Computed values

- NaLi3BaTe3 [Pmm2]: DFT-PBEsol calculated density 4.29 g/cm^3
- EuNiAs [P63/mmc]: DFT-r2SCAN volume per atom 20.1 Å³ per atom
- SmTiO₃Cl [C2/m]: DFT-HSE06 (remark: 4f levels left out) theoretical energy gap 4.99 eV
- MgPd [P4/mmm], nonmagnetic calculation: DFT-r2SCAN volume per atom 15.7 Å³ per atom [lab value: MgPd (Pm-3m): volume 15.78 Å³/atom (diffraction)]
- ordered Sr₀.₅Ca₀.₅MnO₂ [R3̄m]: DFT-HSE06 lowering of the HSE06 energy gap when all spins are set parallel 0.70 eV, HSE06 electronic gap with all magnetic moments aligned parallel 3.08 eV
- La₂AsTe [P6₃/mmc]: DFT-r2SCAN bulk modulus B 63 GPa
- ZrWI₇ [Cm]: r2SCAN+rVV10 formation energy -0.61 eV/atom
- CsTl₂I₂Cl [I4/mmm]: r2SCAN+rVV10 formation energy -1.22 eV/atom
- Sr₃Cu₂O₅ [Immm]: DFT-r2SCAN largest site-resolved magnetic moment 0.47 μ_B, volume magnetization μ0M 0.00 T, min(E_non-FM) − EFM -79 meV per magnetic atom
- K₆MgBi₃ [P6₃/mmc]: DFT-PBEsol formation energy -0.33 eV/atom
- B₃PO₆ [C2]: DFT-PBE volume per atom 35.0 Å³ per atom
- ordered Rb₀.₈Li₀.₂Cl [P2/m]: r2SCAN+rVV10 calculated density 3.10 g/cm^3, cohesive energy of the solid 3.36 eV/atom
- CsV₂F₆ [Imma]: r2SCAN+U calculated density 4.00 g/cm^3, energy above the convex hull of competing phases -35 meV per atom, D(EF) 0.18 per eV per atom
- Mn₂Ni₃Sb₂ [I4̄2d]: DFT-r2SCAN formation energy -0.27 eV/atom
- Tb₂MgGe₂ [P4/mbm]: DFT-PBE volume per atom 22.7 Å³ per atom
- Rb₂AgTaS₄ [Fddd]: r2SCAN+rVV10 theoretical energy gap 2.40 eV